compound  symmetry  case  theory  remark  volume [Å³/atom]  experimental value
Au₂ZnSnSe₄  C2  -  DFT (PBEsol)  -  25.5  -
HfNbO₄  P-4m2  (001)-plane biaxial strain: +1%  DFT (PBE)  -  11.2  -
chalcopyrite CuInSe₂  -  +0.8% uniaxial strain parallel to [110]  PET-OMat-S (machine-learned potential)  -  25.4  unstrained CuInSe2 (I-42d): volume = 24.30 Å³/atom (293 K, diffraction)
K₂TaNbO₆  P4/mmm  -  DFT (PBEsol)  -  12.6  -
NbAs  I41md  -  r2SCAN meta-GGA  -  17.7  volume = 17.39 Å³/atom (diffraction)
PdS  Fm-3m  -  MACE-MPA-0 (machine-learned potential)  -  16.2  PdS (P42/m): volume = 17.08 Å³/atom (diffraction)
CrVSe4  Imma  at 1 GPa  MACE-MPA-0 (machine-learned potential)  -  20.7  -
Fe2PSe5  Imma  -  r2SCAN meta-GGA  doubtful: the cell isn't fully relaxed  24.1  -